K₂TeBr₄I₂ (No. 87), +3% biaxial strain parallel to (001), zero out-of-plane strain | HSE | computed band gap 2.45 eV
AlPTe₃Se (No. 1) | LDA | computed band gap 0.31 eV
MgTiCuZn (F-43m), +3% biaxial strain in the (110) plane, other dimensions held | HSE | computed band gap 0.00 eV
CsVOBr₃Cl (No. 1), fixed RbVOBr₃Cl cell | HSE | computed band gap 2.14 eV
Ag₂SbAlSe₄ (No. 82) | DD-PBE0 | computed band gap 1.55 eV
Mg₄OTe₃ (No. 160) | N12 | computed band gap 0.76 eV
BC8 elemental silicon, (111)-plane biaxial strain: -1% | HSE | computed band gap 0.00 eV; vs observed: unstrained Si (BC8, Ia-3): band gap 0.03 eV (direct)
TaNiGa (No. 216), (001)-plane biaxial strain: -1% | HSE | computed band gap 0.35 eV
In2S2BrI (Pmm2) | rVV10 | computed band gap 1.20 eV
CaZn₃SeTe₃ (No. 160), (0001)-plane biaxial strain: -1.6% | GGA-PBEsol | computed band gap 1.30 eV
Ba₂TiPdO₆ (No. 225) | TPSSh | computed band gap 1.55 eV
Li₂MgCdAs₂ (No. 115), fixed Li₂MgCdP₂ cell | GGA-PBEsol | computed band gap 1.04 eV
YZr₃ (No. 187) | HISS+SOC | computed band gap 0.00 eV
scheelite-type yttrium vanadate (No. 88) | evGW@r²SCAN | computed band gap 5.80 eV; vs observed: YVO4 (I41/amd): band gap 3.7 eV (phosphor host, Eu activated)
Sr2As2O2Te3 (C2/m) | HISS | computed band gap 0.90 eV
LaIrAl₅ (No. 123) | r²SCAN+SOC | computed band gap 0.00 eV
BeCd₄Se₅ (No. 82) | MGGAC | computed band gap 2.23 eV
zirconium monoarsenide (ZrAs) (No. 186) | GGA-PBEsol | computed band gap 0.00 eV; vs observed: ZrAs (P63/mmc): band gap 0 eV (metallic, no gap)
MgGe₂S₂Se (No. 71) | HSE | computed band gap 1.06 eV
Mg₂Zn₂S₃Se (No. 6) | GLLB-SC | computed band gap 3.97 eV
Ca2BeN2 (I4/mmm) | HSE | computed band gap 2.00 eV
chalcopyrite zinc silicon diphosphide (No. 122) | HSE12s | computed band gap 1.99 eV; vs observed: band gap 2.17 eV (chalcopyrite)
RbNbSe₃ (No. 36), (001)-plane biaxial strain: +2% | r²SCANh | computed band gap 0.62 eV
MgCd₃Pb₂O₈ (No. 166) | TASK | computed band gap 0.43 eV